First-principles data

formula & space group & system & observed & functional & calculated band gap [eV] \\
\hline
Y2PtPdBi2 & R3m & [11-20]–[1-100] shear strain: +1.12% & - & GGA-PBEsol & 0.0 \\
BaPd2CTe & P4mm & - & - & GGA-PBEsol & 0.0 \\
AlBN2 & Cm & (001) in-plane biaxial strain of -1% & - & r2SCAN+rVV10 & 2.7 \\
ordered Ge0.2Si0.8C & Cm & under an applied pressure of 12 GPa & - & PBE+D3(BJ) & 1.4 \\
Ti3VO8 & C2/m & - & - & WC & 0.0 \\
ordered Sn0.5Ge0.5O2 & Pmn21 & ε_[100] = +3%, uniaxial & - & GLLB-SC & 2.7 \\
wurtzite GaP & - & - & GaP (P63mc): band gap = 2.19 eV (nanostructure, film, 10 K, photoluminescence excitation) & DFT-LDA & 1.3 \\
spinel Sn3N4 & Fd-3m & under an applied pressure of 12 GPa & Sn3N4 (γ, spinel, Fd-3m) at ambient pressure: band gap = 1.6 eV (direct, approximate) & DFT-LDA & 1.6 \\
BiMn2VO7 & Cm & - & - & PBE0 & 2.8 \\
ordered Si0.5Ge0.5 & P-3m1 & ε_[0001] = -1.5%, uniaxial & Si0.5Ge0.5 (alloy, amorphous): optical gap = 1.45 eV (film, hydrogenated a-Si,Ge:H, about 50 at.% Ge, glow discharge, Tauc plot) & GGA-PBEsol & 0.4 \\
beta-Si3N4 & P63/m & -1% biaxial strain in the (0001) plane & unstrained Si3N4 (amorphous): band gap = 5.0 eV (approximate value) & HSE06@PBE & 5.5 \\
Hf3NbO8 & Amm2 & under biaxial strain of +2.25% in the (001) plane, other dimensions fixed & - & GGA-PBE & 0.0 \\